Crystal, Symmetry, Case, Theory, Remark, Mean atomic volume [Å^3/atom], expt.
ordered InP0.5Sb0.5, No. 115, -, r2SCAN meta-GGA, -, 30.2, -
YAuZn, I4mm, -, PET-OMAD-S (machine-learned potential), -, 19.7, -
HfMoV2O8, C222, 2 + 2 superlattice, PET-OMat-S (machine-learned potential), -, 12.7, -
Br6CdCs2Pb, No. 225, -, PET-OMAD-S (machine-learned potential), -, 36.4, -
HfTiSiGe, Pmma, 2 + 2 superlattice, DFT (PBEsol), -, 16.3, -
AlGaAs2, P3m1, 1 + 1 superlattice, rev-vdW-DF2, -, 23.6, -
AlBiGaSb, No. 156, superlattice with a 2 + 2 repeat, DFT (PBEsol), -, 30.3, -
La2Pt2SiGe, Pmm2, 2 + 2 superlattice, DFT (PBE), -, 22.8, -
ordered In0.25Ga0.25Al0.5N, No. 17, superlattice with a 2 + 2 repeat, PET-MAD-S 1.6 (machine-learned potential), -, 11.8, -
KLiClI, R3m, -, DFT (PBE), -, 30.2, -
hcp Pd, P63/mmc, -, PET-OMAD-S (machine-learned potential), -, 14.6, Pd (Fm-3m): volume = 14.75 Å³/atom (diffraction)
CoRhNi2Cu2, P3m1, 1 + 1 superlattice, PET-OMat-S (machine-learned potential), -, 11.9, -
tungsten sulfoselenide, No. 160, superlattice with a 4 + 4 repeat, GFN1-xTB (tight binding), -, 17.9, -
BInP2, P-4m2, -, MS2, -, 17.7, -
Ga2PSb, Cm, -, revPBE+D3(BJ), -, 23.9, -
AlSe4V, No. 10, -, PBE+D3(BJ), -, 20.2, -
rock-salt magnesium selenide, -, -, SevenNet-l3i5 (machine-learned potential), -, 20.9, -
CuGeO2, No. 156, -, DFT-LDA, -, 12.3, -
ordered W0.5Mo0.5S2, No. 187, -, GFN1-xTB (tight binding), doubtful: it relaxed to a cell whose proportions differ from the given one's by over 8%, 17.3, -
ordered Cd0.5Zn0.5Se0.5Te0.5, No. 25, -, PET-OMat-S+D3(BJ) (machine-learned potential), -, 28.4, -
ordered Mg0.5Zn0.5Se, No. 26, superlattice with a 3 + 3 repeat, DFT (PBEsol), -, 24.2, -
Mn2CuCoSn2, P-6m2, -, PET-OMat-S (machine-learned potential), -, 15.4, -
CHf2N, No. 123, superlattice with a 1 + 1 repeat, PET-MAD-S 1.6 (machine-learned potential), -, 12.1, -
Al2MnNi3Zn2, No. 123, superlattice with a 4 + 4 repeat, DFT (PBEsol), -, 11.9, -